Calculated properties

- monoclinic Ti2Ta2Mo3 in C2/m: r2SCAN volume 16.5 Å³ per atom
- Cs2LiMoF6 in Fm-3m: r2SCAN+U volume 16.2 Å³ per atom
- orthorhombic Mg2BiH in Pnma: r2SCAN volume 20.1 Å³ per atom
- tetragonal Pt2RhIn in P4/mmm: r2SCAN volume 15.8 Å³ per atom
- hexagonal LaMgNi2 in P6_3/mmc: r2SCAN volume 19.5 Å³ per atom
- Bi4ZnO9 in P2/c: r2SCAN volume 14.4 Å³ per atom
- triclinic C20H6F12O12S4 in P-1: r2SCAN+rVV10 volume 11.3 Å³ per atom
- monoclinic Hf2CuGa2 in C2/m: r2SCAN volume 16.9 Å³ per atom
- hexagonal MoGe2 in P6_222: r2SCAN volume 15.0 Å³ per atom [experiment: MoGe2 (Pnma): volume = 15.65 Å³/atom (diffraction)]
- trigonal Tl3Zn2MnF9 in P-3m1: r2SCAN+U volume 14.4 Å³ per atom
- cubic SrCu4Sn in F-43m: r2SCAN volume 16.6 Å³ per atom
- triclinic MoSe4At in P-1: r2SCAN+rVV10 volume 28.2 Å³ per atom
- CsKUSe4 in Cmcm: r2SCAN+rVV10 volume 35.6 Å³ per atom
- orthorhombic VF4 in Pbam: r2SCAN+U+rVV10 volume 12.1 Å³ per atom [experiment: VF4 (P21/c): volume = 12.83 Å³/atom (diffraction)]
- hexagonal V4AuC2As in P-6m2: r2SCAN volume 12.1 Å³ per atom
- tetragonal V2Pt9Zn in P4/mmm: r2SCAN volume 14.8 Å³ per atom
- monoclinic CuPdSe4 in P2/c: r2SCAN volume 20.5 Å³ per atom
- trigonal GdMnSbO6 in P312: r2SCAN+U volume 12.4 Å³ per atom
- guanine (C5H5N5O): r2SCAN+rVV10 volume 8.5 Å³ per atom [experiment: volume = 9.55 Å³/atom (293 K, diffraction)]
- hexagonal Ba2RhTaO6 in P6_3/mmc: r2SCAN volume 13.8 Å³ per atom
- monoclinic Tl3CrSn2Te6 in C2/m: r2SCAN+rVV10 volume 31.0 Å³ per atom
- orthorhombic TlBa2Cu2CmO7 in Pmm2: r2SCAN+U volume 14.7 Å³ per atom
- Ag3Zn3Al2 in C2/m: r2SCAN volume 15.9 Å³ per atom
- rhombohedral KScSeS in R3m: r2SCAN volume 24.5 Å³ per atom